At the a learned potential, harmonic, on a structure that the potential relaxed and DFT didn't level, Pt3IrTiZr2Hf (Cm, monoclinic) shows a frequency of the softest zone-centre optic mode with a machine-learning interatomic potential (negative when imaginary) of -8 cm⁻¹, a MLIP highest zone-center phonon frequency without the non-analytical correction of 229 cm⁻¹, a minimum phonon frequency over cell-doubling q-points with a machine-learned interatomic potential (negative values denote imaginary frequencies) of -14 cm⁻¹, a frequency of the most unstable phonon mode with a machine-learned interatomic potential (negative, or 0 if all modes are stable) of -14 cm⁻¹ and an upper limit of the phonon spectrum predicted by an ML potential of 238 cm⁻¹.
At the a learned potential, harmonic, on a structure that the potential relaxed and DFT didn't level, BaLa2N6 (I4/mmm) shows a frequency of the softest zone-centre optic mode with a machine-learning interatomic potential (negative when imaginary) of 65 cm⁻¹, a MLIP highest zone-center phonon frequency without the non-analytical correction of 1390 cm⁻¹, a minimum phonon frequency over cell-doubling q-points with a machine-learned interatomic potential (negative values denote imaginary frequencies) of -21 cm⁻¹, a frequency of the most unstable phonon mode with a machine-learned interatomic potential (negative, or 0 if all modes are stable) of -21 cm⁻¹ and an upper limit of the phonon spectrum predicted by an ML potential of 1390 cm⁻¹.
According to a learned potential, harmonic, on a structure that the potential relaxed and DFT didn't, Ag (C2221, orthorhombic) has a frequency of the softest zone-centre optic mode with a machine-learning interatomic potential (negative when imaginary) of 6 cm⁻¹, a MLIP highest zone-center phonon frequency without the non-analytical correction of 180 cm⁻¹, a minimum phonon frequency over cell-doubling q-points with a machine-learned interatomic potential (negative values denote imaginary frequencies) of 2 cm⁻¹, a frequency of the most unstable phonon mode with a machine-learned interatomic potential (negative, or 0 if all modes are stable) of 0 cm⁻¹, an upper limit of the phonon spectrum predicted by an ML potential of 180 cm⁻¹ and a ⟨ωph⟩ (ML potential) of 113 cm⁻¹.
At the a learned potential, harmonic, on a structure that the potential relaxed and DFT didn't level, In4Tl2GeSe8 (P4, tetragonal) shows a frequency of the softest zone-centre optic mode with a machine-learning interatomic potential (negative when imaginary) of 24 cm⁻¹, a MLIP highest zone-center phonon frequency without the non-analytical correction of 244 cm⁻¹, a minimum phonon frequency over cell-doubling q-points with a machine-learned interatomic potential (negative values denote imaginary frequencies) of 9 cm⁻¹, a frequency of the most unstable phonon mode with a machine-learned interatomic potential (negative, or 0 if all modes are stable) of 0 cm⁻¹, an upper limit of the phonon spectrum predicted by an ML potential of 244 cm⁻¹ and a ⟨ωph⟩ (ML potential) of 116 cm⁻¹.
At the a learned potential, harmonic, on a structure that the potential relaxed and DFT didn't level, CuCOPF6 (P213, cubic) shows a frequency of the softest zone-centre optic mode with a machine-learning interatomic potential (negative when imaginary) of 24 cm⁻¹, a MLIP highest zone-center phonon frequency without the non-analytical correction of 2214 cm⁻¹, a minimum phonon frequency over cell-doubling q-points with a machine-learned interatomic potential (negative values denote imaginary frequencies) of 15 cm⁻¹, a frequency of the most unstable phonon mode with a machine-learned interatomic potential (negative, or 0 if all modes are stable) of 0 cm⁻¹, an upper limit of the phonon spectrum predicted by an ML potential of 2220 cm⁻¹ and a ⟨ωph⟩ (ML potential) of 425 cm⁻¹.
At the a learned potential, harmonic, on a structure that the potential relaxed and DFT didn't level, AlNSO5F2 (C2/m, monoclinic) shows a frequency of the softest zone-centre optic mode with a machine-learning interatomic potential (negative when imaginary) of -11 cm⁻¹, a MLIP highest zone-center phonon frequency without the non-analytical correction of 2356 cm⁻¹, a minimum phonon frequency over cell-doubling q-points with a machine-learned interatomic potential (negative values denote imaginary frequencies) of -45 cm⁻¹, a frequency of the most unstable phonon mode with a machine-learned interatomic potential (negative, or 0 if all modes are stable) of -55 cm⁻¹ and an upper limit of the phonon spectrum predicted by an ML potential of 2360 cm⁻¹.
At the a learned potential, harmonic, on a structure that the potential relaxed and DFT didn't level, PdRb6H2 (C2/m, monoclinic) shows a frequency of the softest zone-centre optic mode with a machine-learning interatomic potential (negative when imaginary) of 20 cm⁻¹, a MLIP highest zone-center phonon frequency without the non-analytical correction of 1658 cm⁻¹, a minimum phonon frequency over cell-doubling q-points with a machine-learned interatomic potential (negative values denote imaginary frequencies) of 7 cm⁻¹ and an upper limit of the phonon spectrum predicted by an ML potential of 1659 cm⁻¹.
At the a learned potential, harmonic, on a structure that the potential relaxed and DFT didn't level, W2Si3O12 (C2/c, monoclinic) shows a frequency of the softest zone-centre optic mode with a machine-learning interatomic potential (negative when imaginary) of 80 cm⁻¹, a MLIP highest zone-center phonon frequency without the non-analytical correction of 1190 cm⁻¹, a minimum phonon frequency over cell-doubling q-points with a machine-learned interatomic potential (negative values denote imaginary frequencies) of 36 cm⁻¹, a frequency of the most unstable phonon mode with a machine-learned interatomic potential (negative, or 0 if all modes are stable) of 0 cm⁻¹, an upper limit of the phonon spectrum predicted by an ML potential of 1206 cm⁻¹ and a ⟨ωph⟩ (ML potential) of 502 cm⁻¹.
According to a learned potential, harmonic, on a structure that the potential relaxed and DFT didn't, VO2F (Pmma, orthorhombic) has a frequency of the softest zone-centre optic mode with a machine-learning interatomic potential (negative when imaginary) of -453 cm⁻¹, a MLIP highest zone-center phonon frequency without the non-analytical correction of 1027 cm⁻¹, a minimum phonon frequency over cell-doubling q-points with a machine-learned interatomic potential (negative values denote imaginary frequencies) of -457 cm⁻¹, a frequency of the most unstable phonon mode with a machine-learned interatomic potential (negative, or 0 if all modes are stable) of -457 cm⁻¹ and an upper limit of the phonon spectrum predicted by an ML potential of 1130 cm⁻¹.
At the a learned potential, harmonic, on a structure that the potential relaxed and DFT didn't level, Sc3Pt8In19 (P63/mmc) (element: Sc) shows a frequency of the softest zone-centre optic mode with a machine-learning interatomic potential (negative when imaginary) of 30 cm⁻¹, a MLIP highest zone-center phonon frequency without the non-analytical correction of 214 cm⁻¹, a minimum phonon frequency over cell-doubling q-points with a machine-learned interatomic potential (negative values denote imaginary frequencies) of 17 cm⁻¹, a frequency of the most unstable phonon mode with a machine-learned interatomic potential (negative, or 0 if all modes are stable) of 0 cm⁻¹, an upper limit of the phonon spectrum predicted by an ML potential of 214 cm⁻¹ and a ⟨ωph⟩ (ML potential) of 117 cm⁻¹.
At the a learned potential, harmonic, on a structure that the potential relaxed and DFT didn't level, Zn3Li (R-3c, rhombohedral) shows a frequency of the softest zone-centre optic mode with a machine-learning interatomic potential (negative when imaginary) of -38 cm⁻¹, a MLIP highest zone-center phonon frequency without the non-analytical correction of 393 cm⁻¹, a minimum phonon frequency over cell-doubling q-points with a machine-learned interatomic potential (negative values denote imaginary frequencies) of 44 cm⁻¹, a frequency of the most unstable phonon mode with a machine-learned interatomic potential (negative, or 0 if all modes are stable) of -38 cm⁻¹ and an upper limit of the phonon spectrum predicted by an ML potential of 398 cm⁻¹.
According to a learned potential, harmonic, on a structure that the potential relaxed and DFT didn't, TaVO5 (P21/c) has a frequency of the softest zone-centre optic mode with a machine-learning interatomic potential (negative when imaginary) of 37 cm⁻¹, a MLIP highest zone-center phonon frequency without the non-analytical correction of 1076 cm⁻¹, a minimum phonon frequency over cell-doubling q-points with a machine-learned interatomic potential (negative values denote imaginary frequencies) of 28 cm⁻¹, a frequency of the most unstable phonon mode with a machine-learned interatomic potential (negative, or 0 if all modes are stable) of 0 cm⁻¹, an upper limit of the phonon spectrum predicted by an ML potential of 1079 cm⁻¹ and a ⟨ωph⟩ (ML potential) of 385 cm⁻¹.
According to a learned potential, harmonic, on a structure that the potential relaxed and DFT didn't, Ru4TiSi3 (I41/amd, tetragonal) has a frequency of the softest zone-centre optic mode with a machine-learning interatomic potential (negative when imaginary) of 92 cm⁻¹, a MLIP highest zone-center phonon frequency without the non-analytical correction of 462 cm⁻¹, a minimum phonon frequency over cell-doubling q-points with a machine-learned interatomic potential (negative values denote imaginary frequencies) of 77 cm⁻¹, a frequency of the most unstable phonon mode with a machine-learned interatomic potential (negative, or 0 if all modes are stable) of 0 cm⁻¹, an upper limit of the phonon spectrum predicted by an ML potential of 462 cm⁻¹ and a ⟨ωph⟩ (ML potential) of 251 cm⁻¹.
At the a learned potential, harmonic, on a structure that the potential relaxed and DFT didn't level, monoclinic WO3 (P21/c, monoclinic) shows a frequency of the softest zone-centre optic mode with a machine-learning interatomic potential (negative when imaginary) of 54 cm⁻¹, a MLIP highest zone-center phonon frequency without the non-analytical correction of 1081 cm⁻¹, a minimum phonon frequency over cell-doubling q-points with a machine-learned interatomic potential (negative values denote imaginary frequencies) of 46 cm⁻¹, a frequency of the most unstable phonon mode with a machine-learned interatomic potential (negative, or 0 if all modes are stable) of 0 cm⁻¹, an upper limit of the phonon spectrum predicted by an ML potential of 1081 cm⁻¹ and a ⟨ωph⟩ (ML potential) of 412 cm⁻¹.
At the a learned potential, harmonic, on a structure that the potential relaxed and DFT didn't level, Ga (R-3c) shows a frequency of the softest zone-centre optic mode with a machine-learning interatomic potential (negative when imaginary) of 37 cm⁻¹, a MLIP highest zone-center phonon frequency without the non-analytical correction of 194 cm⁻¹, a minimum phonon frequency over cell-doubling q-points with a machine-learned interatomic potential (negative values denote imaginary frequencies) of -25 cm⁻¹, a frequency of the most unstable phonon mode with a machine-learned interatomic potential (negative, or 0 if all modes are stable) of -25 cm⁻¹ and an upper limit of the phonon spectrum predicted by an ML potential of 194 cm⁻¹. Experimentally, Ga (Cmce) has a highest zone-centre phonon of 246 cm⁻¹ (Raman scattering).
At the a learned potential, harmonic, on a structure that the potential relaxed and DFT didn't level, TiCa2O4 (Pnma, orthorhombic) shows a frequency of the softest zone-centre optic mode with a machine-learning interatomic potential (negative when imaginary) of 72 cm⁻¹, a MLIP highest zone-center phonon frequency without the non-analytical correction of 783 cm⁻¹, a minimum phonon frequency over cell-doubling q-points with a machine-learned interatomic potential (negative values denote imaginary frequencies) of 52 cm⁻¹, a frequency of the most unstable phonon mode with a machine-learned interatomic potential (negative, or 0 if all modes are stable) of 0 cm⁻¹, an upper limit of the phonon spectrum predicted by an ML potential of 874 cm⁻¹ and a ⟨ωph⟩ (ML potential) of 360 cm⁻¹.
According to a learned potential, harmonic, on a structure that the potential relaxed and DFT didn't, W2HfO8 (C2/m, monoclinic) has a frequency of the softest zone-centre optic mode with a machine-learning interatomic potential (negative when imaginary) of -173 cm⁻¹, a MLIP highest zone-center phonon frequency without the non-analytical correction of 1046 cm⁻¹, a minimum phonon frequency over cell-doubling q-points with a machine-learned interatomic potential (negative values denote imaginary frequencies) of -180 cm⁻¹, a frequency of the most unstable phonon mode with a machine-learned interatomic potential (negative, or 0 if all modes are stable) of -180 cm⁻¹ and an upper limit of the phonon spectrum predicted by an ML potential of 1059 cm⁻¹.
At the a learned potential, harmonic, on a structure that the potential relaxed and DFT didn't level, Tc7MoZr3Sc (P3m1, trigonal) shows a frequency of the softest zone-centre optic mode with a machine-learning interatomic potential (negative when imaginary) of 84 cm⁻¹, a MLIP highest zone-center phonon frequency without the non-analytical correction of 305 cm⁻¹, a minimum phonon frequency over cell-doubling q-points with a machine-learned interatomic potential (negative values denote imaginary frequencies) of 44 cm⁻¹, a frequency of the most unstable phonon mode with a machine-learned interatomic potential (negative, or 0 if all modes are stable) of 0 cm⁻¹, an upper limit of the phonon spectrum predicted by an ML potential of 305 cm⁻¹ and a ⟨ωph⟩ (ML potential) of 167 cm⁻¹.
At the a learned potential, harmonic, on a structure that the potential relaxed and DFT didn't level, CaTlF3 (R3c, rhombohedral) shows a frequency of the softest zone-centre optic mode with a machine-learning interatomic potential (negative when imaginary) of -6 cm⁻¹, a MLIP highest zone-center phonon frequency without the non-analytical correction of 455 cm⁻¹, a minimum phonon frequency over cell-doubling q-points with a machine-learned interatomic potential (negative values denote imaginary frequencies) of 24 cm⁻¹ and an upper limit of the phonon spectrum predicted by an ML potential of 486 cm⁻¹.
At the a learned potential, harmonic, on a structure that the potential relaxed and DFT didn't level, Pt3Sc (Pm-3m, cubic) (element: Sc) shows a frequency of the softest zone-centre optic mode with a machine-learning interatomic potential (negative when imaginary) of 129 cm⁻¹, a MLIP highest zone-center phonon frequency without the non-analytical correction of 245 cm⁻¹, a minimum phonon frequency over cell-doubling q-points with a machine-learned interatomic potential (negative values denote imaginary frequencies) of 93 cm⁻¹, a frequency of the most unstable phonon mode with a machine-learned interatomic potential (negative, or 0 if all modes are stable) of 0 cm⁻¹, an upper limit of the phonon spectrum predicted by an ML potential of 276 cm⁻¹ and a ⟨ωph⟩ (ML potential) of 155 cm⁻¹.
At the a learned potential, harmonic, on a structure that the potential relaxed and DFT didn't level, NbCrO4 (P-421m, tetragonal) shows a frequency of the softest zone-centre optic mode with a machine-learning interatomic potential (negative when imaginary) of 121 cm⁻¹, a MLIP highest zone-center phonon frequency without the non-analytical correction of 851 cm⁻¹, a minimum phonon frequency over cell-doubling q-points with a machine-learned interatomic potential (negative values denote imaginary frequencies) of 53 cm⁻¹, a frequency of the most unstable phonon mode with a machine-learned interatomic potential (negative, or 0 if all modes are stable) of 0 cm⁻¹, an upper limit of the phonon spectrum predicted by an ML potential of 851 cm⁻¹ and a ⟨ωph⟩ (ML potential) of 401 cm⁻¹.
According to a learned potential, harmonic, on a structure that the potential relaxed and DFT didn't, LiGe2Br5 (C2/m) has a frequency of the softest zone-centre optic mode with a machine-learning interatomic potential (negative when imaginary) of 30 cm⁻¹, a MLIP highest zone-center phonon frequency without the non-analytical correction of 278 cm⁻¹, a minimum phonon frequency over cell-doubling q-points with a machine-learned interatomic potential (negative values denote imaginary frequencies) of 15 cm⁻¹, a frequency of the most unstable phonon mode with a machine-learned interatomic potential (negative, or 0 if all modes are stable) of -10 cm⁻¹ and an upper limit of the phonon spectrum predicted by an ML potential of 298 cm⁻¹.
At the a learned potential, harmonic, on a structure that the potential relaxed and DFT didn't level, AgZr3 (Fm-3m, cubic) shows a frequency of the softest zone-centre optic mode with a machine-learning interatomic potential (negative when imaginary) of 135 cm⁻¹, a MLIP highest zone-center phonon frequency without the non-analytical correction of 159 cm⁻¹, a minimum phonon frequency over cell-doubling q-points with a machine-learned interatomic potential (negative values denote imaginary frequencies) of 58 cm⁻¹, a frequency of the most unstable phonon mode with a machine-learned interatomic potential (negative, or 0 if all modes are stable) of 0 cm⁻¹, an upper limit of the phonon spectrum predicted by an ML potential of 166 cm⁻¹ and a ⟨ωph⟩ (ML potential) of 118 cm⁻¹.
According to a learned potential, harmonic, on a structure that the potential relaxed and DFT didn't, AlMn2Na5F12 (P-1, triclinic) has a frequency of the softest zone-centre optic mode with a machine-learning interatomic potential (negative when imaginary) of 52 cm⁻¹, a MLIP highest zone-center phonon frequency without the non-analytical correction of 648 cm⁻¹, a minimum phonon frequency over cell-doubling q-points with a machine-learned interatomic potential (negative values denote imaginary frequencies) of 33 cm⁻¹, an upper limit of the phonon spectrum predicted by an ML potential of 682 cm⁻¹, an upper-to-lower edge frequency ratio of the lowest phonon band gap (machine-learning potential, 1 if no gap) of 1.08 and a zero-point vibrational energy (ZPVE) from a machine-learning interatomic potential of 48.7 meV atom⁻¹.